DFT results

According to GGA-PBEsol, tetragonal KLaSn2O6 (potassium lanthanum tin oxide) (P4/mmm, tetragonal) has a formation energy of -2.20 eV per atom.
According to AM05, trigonal TiCo6Sn3Si3 (titanium cobalt tin silicide) (P3m1, trigonal) (remark: doubtful: it includes the strain energy of another functional's geometry) has a formation energy of -0.33 eV per atom.
According to PBE+U, hexagonal Er-Gd-Ni-Al compound ErGd2Ni6Al9 (P6/mmm, hexagonal) has a formation energy of -0.65 eV per atom.
According to GGA-PBEsol, CoPd3Ni2Si3 (P3m1) has a formation energy of -0.30 eV per atom.
At the TPSS level, Li3AsO4 (Pmn21) (remark: doubtful: it includes the strain energy of another functional's geometry) shows a formation energy of -1.93 eV per atom. Experimentally, it has a formation enthalpy of -1702 kJ/mol (298 K, Barin's thermochemical tables).
At the DFT-LDA level, trigonal Ta2HfC2Si (P3m1, trigonal) (remark: doubtful: it includes the strain energy of another functional's geometry) shows a formation energy of -0.62 eV per atom.
According to PBE+D3(BJ), monoclinic AsSb3Se3Te3 (Cm, monoclinic) has a formation energy of -0.09 eV per atom.
At the MACE-MPA-0 (machine-learned potential) level, hexagonal GeSb4Te7 (remark: doubtful: it includes the strain energy of another functional's geometry) shows a formation energy of -0.15 eV per atom. Measurements on it find a formation enthalpy of -135.32 kJ/mol, or -0.11687 eV/atom (layered tetradymite-like, 298 K, silver-saturated, extrapolated from 455-505 K, EMF of galvanic cells).
At the GGA-PBE level, MgCu2O4 (I41/a) shows a formation energy of -1.10 eV per atom.
At the GGA-PBEsol level, trigonal AuBiSe2 (gold bismuth selenide) (P3m1, trigonal) shows a formation energy of 0.02 eV per atom.
According to GGA-PBEsol, trigonal HfRu2N3 (hafnium ruthenium nitride) (P-3m1, trigonal) (remark: doubtful) has a formation energy of -0.29 eV per atom.
At the GGA-PBE level, monoclinic Er4Co2InGe4 (erbium cobalt indium germanide) (C2/m, monoclinic) shows a formation energy of -0.72 eV per atom.